Simulation summary

a search for surface states (r2SCAN) predicts that monoclinic HfCu2Ca2S5 (space group C2/m, No. 12) has a calculated surface E_g with a semi-local functional of 0.38 eV.
DFT (r2SCAN) predicts that tetragonal In4Ba (space group I4/mmm, No. 139) has a formation energy from the elements of -0.51 eV per atom.
revTPSS predicts that hexagonal Y5Ge3 (space group P6_3/mcm, No. 193) has a formation energy from the elements of -0.95 eV per atom. When it is measured, the formation enthalpy is -718.4 kJ/mol (298.15 K).
G0W0 from r2SCAN (with r2SCAN's spin-orbit coupling added) predicts that orthorhombic AlLa3O6 (space group Cmc2_1, No. 36) has a calculated smallest direct gap from G0W0 with spin-orbit coupling of 7.00 eV and a calculated energy of the minimum direct gap above E_g in G₀W₀ with SO coupling of 0.12 eV.
r2SCAN+rVV10 predicts that hexagonal Sc2GeN(20-21) (space group P6_3/mmc, No. 194) has a specific surface energy of 1.62 J m-2.
r2SCAN+rVV10 gives orthorhombic NbCuCs2Se4(001) (space group Fddd, No. 70) a semilocal EA of 2.49 eV and an ionization potential (semilocal DFT) of 4.37 eV.
HSE06, as a correction to r2SCAN+U predicts that cubic NiMg3O4(100) (space group Pm-3m, No. 221) (remark: from the mean of two faces 0.4 eV apart) has an EA (HSE06) of 0.73 eV and an IP (HSE06) of 5.81 eV.
DFT (r2SCAN) predicts that trigonal Sc18BiY8N27(01-11) (space group P-3m1, No. 164) (remark: may be polar) has a specific surface energy of 1.64 J m-2.
HSE06 with spin-orbit coupling where it matters, at 300 K gives zincblende cadmium(II) sulfide (space group F-43m, No. 216) a m*_DOS,h (HSE06) of 1.62 m0.
hybrid DFT (HSE06) gives tetragonal Cd5OS4 (space group I-4m2, No. 119) a calculated direct gap E_g^dir of 1.72 eV, a calculated E_g^SOC of 1.70 eV, a density of 5.04 g/cc and an E_hull (compound itself excluded from the hull) of 40 meV/atom.
DFT (r2SCAN) predicts that cubic barium samarium niobate (Ba2SmNbO6) (space group Fm-3m, No. 225) has a density of 6.49 g/cc and an E_hull (compound itself excluded from the hull) of 9 meV/atom. Experiment gives it a density of 6.666 g/cm³.
DFT (r2SCAN) predicts that hexagonal Ir3CeB2 (space group P6/mmm, No. 191) (remark: the magnetic order is undecided) has a net magnetization of 0.14 Bohr magnetons per atom.
the study of doping limits (r2SCAN, against HSE06's band edges) predicts that orthorhombic KGe3As3 (space group Pnma, No. 62) has an E_CBM − E_pin for n-type doping of 0.50 eV, an E_pin(p-type) − E_VBM of 0.47 eV and a lower of the two doping limits, each measured into the gap from its band edge of 0.47 eV.
GW (G0W0 from HSE06) gives rhombohedral InZnAsSe (space group R3m, No. 160) (start: HSE06) a calculated VBM–CBM gap of 1.39 eV.
G0W0 with the Bethe-Salpeter equation (from r2SCAN) gives rhombohedral lanthanum gallium oxide an energy of the lowest-lying direct excitonic state at the G₀W₀+BSE level of 5.81 eV and a calculated electron–hole binding energy counted in the optical gap E_opt of 0.25 eV.
RPBE gives cubic Ni3Hf3Sb4(110) (space group I-43d, No. 220) (remark: relaxed again to a volume 10% larger than its try's) a RPBE-calculated carbon adsorption energy ΔE_C* of 2.13 eV.
r2SCANh predicts that CaBe15Se8S8 (space group Fmm2) has an average volume per atom of 16.6 Å3/atom.
hybrid DFT (HSE06) predicts that monoclinic CaMn3P4O14 (space group P2_1/c, No. 14) has a calculated VBM–CBM gap of 5.23 eV.
r2SCAN+rVV10 gives NaSb(PO4)2 (space group R-3) an average volume per atom of 12.0 Å3/atom.
r2SCAN+rVV10 predicts that tetragonal LaTlTe4 (space group P4/nbm, No. 125) has a formation energy from the elements of -0.90 eV per atom.
hybrid DFT (HSE06) predicts that orthorhombic Li2NaBO3 (space group Pmmn, No. 59) has a calculated VBM–CBM gap of 6.16 eV.
DFT (r2SCAN) predicts that orthorhombic IrBaO2(110) (space group Cmcm, No. 63) has a specific surface energy of 0.60 J m-2.
DFT (r2SCAN) predicts that tetragonal Ni8V (space group I4/mmm, No. 139) has a net magnetization of 0.32 Bohr magnetons per atom.
r2SCANh gives Cu2BeGeS4 (space group I-4) an average volume per atom of 17.1 Å3/atom.